- Ta2NbVC3 [#8]: DFT (r2SCAN) volume 11.9 Å³ per atom
- Mn2FeCo [Amm2]: PET-MAD-S 1.6 (machine-learned potential) volume 10.2 Å³ per atom
- post-perovskite Fe2O3 [Cmcm]: PET-OMat-S (machine-learned potential) volume 9.9 Å³ per atom [experimental value: Fe2O3 (R-3c): volume 10.09 Å³/atom (diffraction)]
- ZrNb2WSe8 [#25]: BEEF-vdW volume 24.4 Å³ per atom
- Sc2HfZr3Al6 [#5]: DFT (r2SCAN) volume 19.1 Å³ per atom
- YPdAl5 [P4/mmm], +0.5% uniaxial strain along [100]: HISS+SOC volume 18.2 Å³ per atom
- Co7Ag [Fmm2], +3% biaxial strain in the (001) plane: MACE-MPA-0 (machine-learned potential) volume 12.2 Å³ per atom
- SnGeSe4 [C2/m]: r2SCAN+rVV10 (remark: doubtful: two programs disagree under rev-vdW-DF2) volume 25.1 Å³ per atom